First-principles data

Within PBEsol, Cl4 Cu2 Hg1 (I4̄2m, #121) is found to have a C44 of 2.72 GPa and a Hill-averaged Poisson ratio of 0.394.
Ga2 Li1 (P6/mmm, #191) was studied in PET-MAD-S 1.6 (machine-learned potential), where its C44 equals 15.31 GPa, its Hill-averaged Poisson ratio equals 0.267, its polycrystalline longitudinal elastic wave velocity v_l equals 4.194 km/s, its transverse sound velocity v_t of the polycrystalline aggregate equals 2.363 km/s and its θ_D^el equals 306.1 K.
Within MACE-MPA-0 (machine-learned potential), C1 Nb1 V1 (P3m1, #156) is found to have a C44 of 44.11 GPa, a Hill-averaged Poisson ratio of 0.364, a polycrystalline longitudinal elastic wave velocity v_l of 6.824 km/s, a transverse sound velocity v_t of the polycrystalline aggregate of 3.156 km/s and a θ_D^el of 455.0 K.
Within PET-MAD-S 1.6 (machine-learned potential), P1 Ta1 (P6̄2m, #189) is found to have a C44 of 89.91 GPa, a Hill-averaged Poisson ratio of 0.340, a polycrystalline longitudinal elastic wave velocity v_l of 4.645 km/s, a transverse sound velocity v_t of the polycrystalline aggregate of 2.289 km/s and a θ_D^el of 292.1 K.
Within PET-OMat-S (machine-learned potential), Co1 Fe7 Mn1 Ni5 (P4mm, #99) is found to have a C44 of 119.6 GPa, a Hill-averaged Poisson ratio of 0.260, a polycrystalline longitudinal elastic wave velocity v_l of 5.414 km/s, a transverse sound velocity v_t of the polycrystalline aggregate of 3.084 km/s and a θ_D^el of 456.9 K.
As5 Ga6 N1 (P3m1, #156) was studied in MACE-MPA-0+D3(BJ) (machine-learned potential), where its C44 equals 27.48 GPa, its Hill-averaged Poisson ratio equals 0.334, its estimated Vickers hardness (empirical correlation) equals 4.264 GPa, its polycrystalline longitudinal elastic wave velocity v_l equals 4.616 km/s, its transverse sound velocity v_t of the polycrystalline aggregate equals 2.302 km/s and its θ_D^el equals 278.9 K.
Experiment gives Li3 N1 (P6/mmm) a C44 of 17 GPa (acoustic slopes of measured phonon dispersion curves) and a Debye temperature of 670 K (alpha, hexagonal, single crystal, calorimetric, heat-pulse relaxation calorimetry). Li3 N1 (P6/mmm, #191) was studied in PET-OMAD-S+D3(BJ) (machine-learned potential), where its C44 equals 19.47 GPa, its Hill-averaged Poisson ratio equals 0.231, its polycrystalline longitudinal elastic wave velocity v_l equals 8.909 km/s, its transverse sound velocity v_t of the polycrystalline aggregate equals 5.268 km/s and its θ_D^el equals 800.9 K.
Within LDA, Se2 Zr1 (P3̄m1, #164) (remark: doubtful) is found to have a C44 of 18.33 GPa and a Hill-averaged Poisson ratio of 0.190.